## Ba3P2 [Pnma, orthorhombic]
HSE results
computed Eg (direct): 1.12 eV

## (21-30)-oriented TiHgN2 surface [P63/mmc, hexagonal]
r²SCAN results
surface energy: 0.82 J/m²

## BaNH [Pnma]
r²SCAN results
calculated density: 4.75 g/cm3
signed distance to the hull of all other phases (positive above): -77 meV per atom
cohesive energy: 3.79 eV/atom

## NiDyGe2 [Immm, orthorhombic]
r²SCAN results
calculated density: 8.74 g/cm3
signed distance to the hull of all other phases (positive above): 9 meV per atom
D(EF): 0.37 per eV per atom

## Os2PrB2 [Fddd, orthorhombic]
r²SCAN results
volume: 15.2 Å³/atom

## CaSr2TeO6 [R-3, rhombohedral]
HSE results
computed Eg (direct): 5.59 eV

## Sn3Th5 [P63/mcm, hexagonal]
GGA-PBE results
enthalpy of formation: -0.48 eV/atom
measured: formation enthalpy = -510.4 kJ/mol (298 K, direct synthesis calorimetry)

## InNa3Cl6 [P21/c, monoclinic]
r2SCAN+rVV10 results
enthalpy of formation: -1.88 eV/atom